Relaxed structures from a DFT study of interstitial C in ZrO2 (P21/c)

They can include metastable forms and reference structures, such as a clean host or a free molecule. Learned potentials proposed many of the starting structures, and made any amorphous part.

A periodic cell (CO48Zr24, charge -1, net moment 1 μB), relaxed in DD-RSH-CAM with forces of up to 0.14 eV/Å left:
73
Lattice="6.0144 -5.2253 -5.2696 6.0144 5.2253 -5.2696 3.4302 0 10.5104" pbc="T T T"
O 8.537 0.86 -7.117
Zr 10.258 -0.256 -6.815
Zr 7.353 -2.862 -6.402
Zr 7.351 2.359 -6.377
O 9.05 -1.747 -6.102
O 10.947 1.224 -5.419
O 6.202 -1.309 -5.159
O 11.334 -1.306 -5.151
O 6.224 3.928 -5.158
O 8.092 -3.496 -4.541
O 8.084 1.706 -4.443
Zr 9.825 -2.423 -4.206
Zr 9.785 2.83 -4.128
Zr 6.907 0.152 -3.751
Zr 12.07 0.185 -3.756
O 8.642 -0.934 -3.476
O 5.326 -3.928 -2.795
O 5.343 1.312 -2.797
O 10.51 1.308 -2.793
O 5.758 -1.418 -2.545
O 10.937 -1.369 -2.512
O 5.812 3.861 -2.537
O 7.701 -4.27 -1.969
O 2.532 0.86 -1.86
O 12.825 0.902 -1.886
O 7.52 0.589 -1.824
Zr 14.518 -0.253 -1.563
Zr 4.241 -0.275 -1.537
Zr 9.349 -0.279 -1.548
C 8.592 2.989 -1.39
Zr 6.518 2.348 -1.165
Zr 6.474 -2.887 -1.135
Zr 11.556 2.378 -1.143
O 3.05 -1.777 -0.8
O 8.22 -1.808 -0.814
O 7.949 3.957 -0.626
O 10.117 1.141 -0.128
O 4.918 1.189 -0.141
O 5.368 -1.33 0.09
O 10.523 -1.344 0.118
O 7.263 -3.583 0.742
O 7.266 1.732 0.736
O 12.396 1.672 0.738
Zr 8.959 -2.443 1.066
Zr 8.968 2.79 1.094
Zr 0.896 0.233 1.481
Zr 6.07 0.183 1.465
Zr 11.213 0.172 1.493
O 2.683 -0.759 1.68
O 7.794 -0.916 1.784
O 12.917 -0.944 1.816
O 7.736 4.25 1.895
O 9.652 -3.915 2.462
O 4.536 1.343 2.46
O 9.657 1.328 2.464
O 10.08 -1.369 2.734
O 5.059 -1.314 2.67
O 10.084 3.855 2.748
O 6.848 0.899 3.359
Zr 3.435 -0.189 3.615
Zr 8.508 -0.258 3.701
Zr 5.64 2.37 4.136
O 7.297 -1.732 4.438
O 7.319 3.506 4.484
O 9.21 -3.982 5.091
O 4.109 1.233 5.106
O 9.221 1.235 5.082
O 4.518 -1.312 5.4
O 6.417 1.662 6.014
Zr 8.064 -2.429 6.316
Zr 8.108 2.805 6.341
Zr 5.202 0.188 6.764
O 6.885 -0.944 7.083

A periodic cell (CO48Zr24, charge -1, net moment 1 μB), relaxed in HSE06 with forces of up to 0.45 eV/Å left:
73
Lattice="6.0144 -5.2253 -5.2696 6.0144 5.2253 -5.2696 3.4302 0 10.5104" pbc="T T T"
O 8.548 0.959 -7.132
Zr 10.257 -0.166 -6.831
Zr 7.365 -2.8 -6.43
Zr 7.34 2.431 -6.367
O 9.102 -1.719 -6.135
O 10.929 1.308 -5.419
O 6.359 -1.288 -5.224
O 11.387 -1.237 -5.171
O 6.224 3.984 -5.146
O 8.126 -3.491 -4.513
O 8.091 1.731 -4.479
Zr 9.806 -2.354 -4.195
Zr 9.802 2.866 -4.186
Zr 6.828 0.226 -3.762
Zr 12.068 0.248 -3.78
O 8.599 -0.867 -3.469
O 5.387 -3.849 -2.775
O 10.485 1.369 -2.788
O 5.374 1.462 -2.737
O 10.939 -1.306 -2.553
O 5.818 -1.313 -2.506
O 5.815 3.946 -2.516
O 2.54 0.872 -1.876
O 12.797 0.857 -1.896
O 7.693 -4.301 -1.849
O 7.649 0.912 -1.849
Zr 9.359 -0.178 -1.577
Zr 14.55 -0.186 -1.588
Zr 4.256 -0.173 -1.539
Zr 6.493 -2.803 -1.122
Zr 6.487 2.443 -1.116
O 8.197 -1.696 -0.828
O 8.213 3.53 -0.829
O 3.02 -1.65 -0.738
O 10.034 1.319 -0.155
O 4.919 1.287 -0.14
O 5.381 -1.238 0.108
O 10.495 -1.19 0.058
O 12.417 1.67 0.664
O 7.234 -3.442 0.793
O 7.226 1.783 0.807
Zr 8.969 -2.338 1.082
Zr 8.967 2.869 1.078
Zr 0.912 0.24 1.516
Zr 6.054 0.249 1.516
Zr 11.193 0.267 1.488
O 2.61 -0.871 1.844
O 7.787 -0.814 1.801
O 12.959 -0.784 1.78
O 7.777 4.391 1.762
O 9.633 -3.811 2.483
O 4.48 1.381 2.476
O 9.638 1.388 2.486
O 4.949 -1.317 2.721
O 10.108 -1.291 2.701
O 10.057 3.918 2.727
O 6.771 0.882 3.472
Zr 3.395 -0.188 3.718
Zr 8.493 -0.21 3.763
Zr 5.614 -2.841 4.108
Zr 5.608 2.462 4.14
O 7.418 -1.866 4.285
O 7.366 3.508 4.383
O 9.248 -3.953 5.085
O 4.036 1.299 5.106
O 9.203 1.313 5.113
O 4.538 -1.25 5.34
O 6.21 2.043 6.094
Zr 8.169 -2.424 6.237
Zr 8.057 2.885 6.335
C 7.318 -0.36 6.484
Zr 5.225 0.264 6.725
O 6.652 -1.343 7.249

A periodic cell (CO48Zr24, charge -1, net moment 1 μB), relaxed in DD-RSH-CAM with forces of up to 0.13 eV/Å left:
73
Lattice="6.0144 -5.2253 -5.2696 6.0144 5.2253 -5.2696 3.4302 0 10.5104" pbc="T T T"
O 8.558 0.973 -7.151
Zr 10.253 -0.169 -6.825
Zr 7.365 -2.798 -6.427
Zr 7.345 2.425 -6.373
O 9.088 -1.701 -6.111
O 10.946 1.306 -5.431
O 6.347 -1.301 -5.217
O 11.373 -1.242 -5.156
O 6.214 3.981 -5.134
O 8.139 -3.508 -4.531
O 8.104 1.713 -4.505
Zr 9.802 -2.352 -4.193
Zr 9.8 2.867 -4.18
Zr 6.835 0.228 -3.764
Zr 12.074 0.25 -3.781
O 8.589 -0.886 -3.448
O 5.402 -3.847 -2.786
O 10.503 1.368 -2.799
O 5.396 1.469 -2.752
O 5.809 -1.301 -2.488
O 10.923 -1.304 -2.538
O 5.802 3.956 -2.503
O 7.712 -4.276 -1.878
O 2.545 0.885 -1.889
O 7.67 0.94 -1.88
O 12.812 0.883 -1.92
Zr 9.356 -0.18 -1.573
Zr 14.545 -0.186 -1.585
Zr 4.244 -0.177 -1.533
Zr 6.498 -2.803 -1.129
Zr 6.489 2.44 -1.123
O 8.179 -1.669 -0.807
O 8.194 3.556 -0.806
O 3.011 -1.64 -0.722
O 4.934 1.284 -0.157
O 10.048 1.32 -0.169
O 5.363 -1.242 0.124
O 10.481 -1.196 0.074
O 12.422 1.656 0.65
O 7.251 -3.469 0.762
O 7.243 1.756 0.775
Zr 8.963 -2.335 1.084
Zr 8.961 2.873 1.077
Zr 0.918 0.242 1.515
Zr 6.059 0.253 1.513
Zr 11.196 0.267 1.485
O 7.77 -0.837 1.82
O 12.943 -0.806 1.805
O 7.758 4.363 1.789
O 2.596 -0.892 1.865
O 9.643 -3.802 2.477
O 4.499 1.379 2.462
O 9.655 1.388 2.468
O 4.933 -1.313 2.737
O 10.094 -1.286 2.712
O 10.04 3.921 2.74
O 6.793 0.907 3.445
Zr 3.389 -0.189 3.721
Zr 8.492 -0.22 3.76
Zr 5.619 -2.845 4.102
Zr 5.615 2.459 4.142
O 7.406 -1.855 4.302
O 7.351 3.541 4.411
O 9.257 -3.95 5.082
O 4.051 1.301 5.095
O 9.217 1.303 5.098
O 4.518 -1.25 5.355
O 6.231 2.021 6.069
Zr 8.156 -2.423 6.24
Zr 8.057 2.893 6.339
C 7.299 -0.378 6.5
Zr 5.224 0.266 6.725
O 6.653 -1.345 7.261

A periodic cell (CO48Zr24, charge -1, atomic moments summing to 0.6 μB), relaxed in HSE06 with forces of up to 0.22 eV/Å left:
73
Lattice="6.0144 -5.2253 -5.2696 6.0144 5.2253 -5.2696 3.4302 0 10.5104" pbc="T T T"
O 8.515 0.824 -7.079
Zr 10.263 -0.254 -6.811
Zr 7.345 -2.862 -6.397
Zr 7.344 2.362 -6.375
O 9.074 -1.784 -6.134
O 10.924 1.227 -5.399
O 6.219 -1.307 -5.179
O 11.351 -1.309 -5.166
O 6.245 3.929 -5.171
O 8.07 -3.464 -4.51
O 8.056 1.736 -4.412
Zr 9.827 -2.427 -4.211
Zr 9.784 2.824 -4.125
Zr 12.064 0.179 -3.75
Zr 6.897 0.148 -3.748
O 8.661 -0.889 -3.511
O 5.309 -3.932 -2.774
O 5.325 1.315 -2.78
O 10.493 1.299 -2.778
O 5.775 -1.424 -2.563
O 5.834 3.861 -2.553
O 10.947 -1.373 -2.53
O 7.697 -4.282 -1.954
O 12.812 0.879 -1.856
O 7.497 0.563 -1.79
O 2.508 0.825 -1.824
Zr 9.352 -0.266 -1.553
Zr 14.526 -0.25 -1.565
Zr 4.247 -0.272 -1.538
C 8.615 2.965 -1.409
Zr 6.521 2.35 -1.165
Zr 6.47 -2.883 -1.133
Zr 11.547 2.387 -1.142
O 3.068 -1.807 -0.825
O 8.242 -1.835 -0.847
O 7.946 3.951 -0.647
O 4.909 1.201 -0.137
O 10.092 1.153 -0.11
O 5.39 -1.321 0.076
O 10.542 -1.333 0.101
O 7.259 1.743 0.749
O 7.253 -3.562 0.764
O 12.364 1.71 0.778
Zr 8.968 -2.446 1.056
Zr 8.977 2.79 1.077
Zr 0.893 0.226 1.492
Zr 6.074 0.186 1.457
Zr 11.208 0.168 1.503
O 2.698 -0.744 1.661
O 7.812 -0.891 1.751
O 12.937 -0.912 1.789
O 7.742 4.264 1.885
O 9.635 -3.92 2.472
O 4.52 1.336 2.47
O 9.637 1.327 2.48
O 10.097 -1.378 2.717
O 5.073 -1.324 2.663
O 10.106 3.849 2.726
O 6.829 0.875 3.381
Zr 3.442 -0.196 3.619
Zr 8.516 -0.255 3.694
Zr 5.635 2.376 4.138
O 7.31 -1.75 4.416
O 7.338 3.478 4.46
O 9.19 -3.982 5.108
O 4.093 1.235 5.114
O 9.198 1.233 5.102
O 4.531 -1.297 5.38
O 6.397 1.694 6.047
Zr 8.069 -2.434 6.313
Zr 8.118 2.801 6.34
Zr 5.2 0.188 6.768
O 6.908 -0.914 7.059

A periodic cell (CO48Zr24, charge -2), relaxed in HSE06 with forces of up to 0.30 eV/Å left:
73
Lattice="6.0144 -5.2253 -5.2696 6.0144 5.2253 -5.2696 3.4302 0 10.5104" pbc="T T T"
O 8.503 0.875 -7.068
Zr 10.261 -0.212 -6.784
Zr 7.353 -2.832 -6.384
Zr 7.347 2.41 -6.342
O 9.063 -1.735 -6.078
O 10.901 1.258 -5.352
O 6.232 -1.203 -5.29
O 11.412 -1.274 -5.156
O 6.221 4.002 -5.117
O 8.215 -3.592 -4.553
O 8.054 1.79 -4.442
Zr 9.837 -2.389 -4.196
Zr 9.784 2.856 -4.14
Zr 6.9 -4.935 -3.7
Zr 6.927 0.15 -3.746
Zr 12.05 0.238 -3.735
O 8.834 -0.722 -3.534
O 6.731 -2.12 -3.119
O 5.342 1.402 -2.767
O 5.22 -4.01 -2.735
O 10.526 1.388 -2.729
C 5.79 -1.321 -2.504
O 11.011 -1.337 -2.508
O 5.813 3.881 -2.5
O 2.517 0.932 -1.886
O 7.721 0.907 -1.85
O 7.646 -4.382 -1.799
O 12.827 0.904 -1.826
Zr 4.267 -0.263 -1.609
Zr 9.416 -0.195 -1.55
Zr 14.543 -0.201 -1.532
Zr 6.457 -2.807 -1.079
Zr 6.483 2.37 -1.131
O 3.01 -1.7 -0.762
O 8.222 -1.696 -0.799
O 8.197 3.487 -0.795
O 4.944 1.268 -0.135
O 10.065 1.28 -0.124
O 10.551 -1.251 0.1
O 5.335 -1.279 0.216
O 7.245 -3.489 0.831
O 7.245 1.717 0.796
O 12.396 1.721 0.79
Zr 8.962 -2.37 1.081
Zr 8.941 2.841 1.102
Zr 6.023 0.223 1.522
Zr 11.219 0.231 1.518
O 7.753 -0.881 1.822
O 12.898 -0.915 1.827
O 7.758 4.351 1.827
O 2.591 -0.88 1.872
O 9.601 -3.87 2.501
O 9.63 1.349 2.487
O 4.47 1.361 2.507
O 10.096 -1.347 2.687
O 4.93 -1.31 2.795
O 10.062 3.891 2.763
O 6.806 0.912 3.413
Zr 3.349 -0.215 3.749
Zr 8.534 -0.201 3.701
Zr 5.628 -2.806 4.184
Zr 5.628 2.403 4.155
O 7.343 3.516 4.449
O 7.312 -1.679 4.466
O 9.23 -3.926 5.133
O 4.041 1.293 5.132
O 9.185 1.3 5.116
O 4.479 -1.259 5.396
O 6.384 1.727 6.034
Zr 8.142 -2.37 6.38
Zr 8.119 2.846 6.364
Zr 5.178 0.241 6.788
O 6.768 -0.933 7.08

A periodic cell (CO48Zr24, charge -1, atomic moments summing to 0.6 μB), relaxed in DD-RSH-CAM with forces of up to 0.37 eV/Å left:
73
Lattice="6.0144 -5.2253 -5.2696 6.0144 5.2253 -5.2696 3.4302 0 10.5104" pbc="T T T"
O 8.539 0.869 -7.126
Zr 10.256 -0.251 -6.816
Zr 7.353 -2.863 -6.394
Zr 7.351 2.359 -6.372
O 9.04 -1.734 -6.094
O 10.931 1.224 -5.419
O 6.2 -1.317 -5.165
O 6.222 3.922 -5.163
O 11.336 -1.306 -5.149
O 8.102 -3.505 -4.537
O 8.092 1.695 -4.445
Zr 9.829 -2.423 -4.206
Zr 9.79 2.829 -4.127
Zr 12.071 0.183 -3.752
Zr 6.904 0.149 -3.749
O 8.637 -0.936 -3.473
O 5.323 -3.926 -2.782
O 5.34 1.315 -2.791
O 10.512 1.302 -2.788
O 5.753 -1.413 -2.556
O 10.934 -1.372 -2.519
O 5.812 3.86 -2.539
O 7.701 -4.269 -1.962
O 2.536 0.87 -1.869
O 12.837 0.905 -1.879
O 7.521 0.593 -1.817
Zr 9.348 -0.278 -1.553
Zr 14.527 -0.253 -1.564
Zr 4.242 -0.266 -1.541
C 8.597 2.983 -1.401
Zr 6.517 2.35 -1.163
Zr 6.466 -2.882 -1.134
Zr 11.558 2.379 -1.143
O 3.048 -1.767 -0.791
O 8.225 -1.818 -0.822
O 7.94 3.969 -0.63
O 4.915 1.195 -0.145
O 10.105 1.152 -0.13
O 5.382 -1.331 0.088
O 10.528 -1.346 0.115
O 7.243 -3.57 0.746
O 7.269 1.729 0.733
O 12.385 1.675 0.741
Zr 8.958 -2.449 1.06
Zr 8.973 2.791 1.085
Zr 0.895 0.229 1.491
Zr 6.079 0.183 1.467
Zr 11.207 0.172 1.494
O 2.681 -0.762 1.69
O 7.8 -0.924 1.787
O 12.919 -0.936 1.806
O 7.742 4.252 1.893
O 9.637 -3.927 2.461
O 4.552 1.346 2.465
O 9.647 1.324 2.464
O 10.088 -1.379 2.734
O 5.061 -1.316 2.669
O 10.093 3.847 2.743
O 6.856 0.892 3.366
Zr 3.437 -0.189 3.616
Zr 8.516 -0.262 3.699
Zr 5.638 2.372 4.134
O 7.295 -1.733 4.442
O 7.318 3.502 4.476
O 9.215 -3.988 5.101
O 4.099 1.229 5.106
O 9.224 1.226 5.09
O 4.529 -1.312 5.396
O 6.401 1.675 6.014
Zr 8.06 -2.428 6.315
Zr 8.103 2.805 6.337
Zr 5.196 0.19 6.762
O 6.886 -0.932 7.071

A periodic cell (CO48Zr24, charge -2), relaxed in DD-RSH-CAM with forces of up to 0.26 eV/Å left:
73
Lattice="6.0144 -5.2253 -5.2696 6.0144 5.2253 -5.2696 3.4302 0 10.5104" pbc="T T T"
O 8.525 0.906 -7.096
Zr 10.265 -0.21 -6.786
Zr 7.361 -2.834 -6.378
Zr 7.355 2.409 -6.345
O 9.048 -1.711 -6.045
O 10.924 1.259 -5.363
O 6.21 -1.201 -5.272
O 11.398 -1.269 -5.146
O 6.2 4.001 -5.114
O 8.219 -3.591 -4.554
O 8.083 1.77 -4.468
Zr 9.841 -2.381 -4.191
Zr 9.787 2.861 -4.144
Zr 6.931 0.162 -3.755
Zr 6.905 -4.939 -3.708
Zr 12.062 0.244 -3.735
O 8.811 -0.746 -3.501
O 6.699 -2.125 -3.113
O 5.358 1.402 -2.78
O 5.234 -4.026 -2.74
O 10.542 1.39 -2.742
C 5.77 -1.323 -2.505
O 11.003 -1.331 -2.495
O 5.802 3.874 -2.489
O 7.717 0.913 -1.87
O 2.512 0.952 -1.911
O 7.666 -4.355 -1.839
O 12.841 0.926 -1.849
Zr 4.249 -0.262 -1.614
Zr 9.414 -0.194 -1.55
Zr 14.537 -0.204 -1.53
Zr 6.473 -2.812 -1.077
Zr 6.479 2.366 -1.13
O 8.222 -1.68 -0.78
O 8.177 3.506 -0.774
O 3.014 -1.699 -0.749
O 4.956 1.265 -0.144
O 10.07 1.284 -0.137
O 10.544 -1.249 0.117
O 5.327 -1.277 0.224
O 7.276 -3.514 0.811
O 7.258 1.697 0.776
O 12.4 1.693 0.758
Zr 8.966 -2.367 1.088
Zr 8.934 2.842 1.105
Zr 6.031 0.228 1.526
Zr 11.217 0.233 1.517
O 7.747 -0.898 1.847
O 12.891 -0.922 1.844
O 2.578 -0.895 1.883
O 7.748 4.335 1.853
O 9.608 -3.872 2.492
O 9.638 1.347 2.475
O 4.496 1.37 2.502
O 10.093 -1.347 2.707
O 4.905 -1.306 2.803
O 10.045 3.889 2.777
O 6.822 0.929 3.401
Zr 3.341 -0.217 3.748
Zr 8.532 -0.204 3.707
Zr 5.63 -2.808 4.18
Zr 5.631 2.4 4.155
O 7.301 -1.67 4.478
O 7.327 3.533 4.467
O 9.254 -3.927 5.129
O 4.05 1.294 5.127
O 9.203 1.306 5.109
O 4.46 -1.259 5.406
O 6.396 1.705 6.011
Zr 8.129 -2.382 6.372
Zr 8.11 2.849 6.362
Zr 5.174 0.241 6.786
O 6.746 -0.96 7.103
